Experiment gives Sr2CuWO6 (I4/m) an ordered moment of 0.57 μB (for Cu, 3 K, high-flux neutron powder diffraction). Within r²SCAN, Sr2CuWO6 (strontium copper tungstate) [I4/m] is found to have a largest atomic magnetic moment of 0.68 μB, a spontaneous magnetization of 0.00 T and a ferromagnetic stabilization energy relative to the lowest competing magnetic order of -27 meV per magnetic atom.

Ba1 Cs2 Ge4 [P-4m2] was studied in r2SCAN+rVV10, where its largest atomic magnetic moment equals 0.03 μB, its spontaneous magnetization equals 0.02 T, its unsigned degree of spin polarisation at EF equals 39 % and its ferromagnetic stabilization energy relative to the lowest competing magnetic order equals 6 meV per magnetic atom.

Within r²SCAN, Cr1 O3 V1 [R-3] is found to have a largest atomic magnetic moment of 2.36 μB, a spontaneous magnetization of 0.00 T and a ferromagnetic stabilization energy relative to the lowest competing magnetic order of -45 meV per magnetic atom.

B1 Cr1 Re1 [Ima2] was studied in r²SCAN, where its largest atomic magnetic moment equals 0.97 μB, its spontaneous magnetization equals 0.00 T, its unsigned degree of spin polarisation at EF equals 0.0 % and its ferromagnetic stabilization energy relative to the lowest competing magnetic order equals -7 meV per magnetic atom.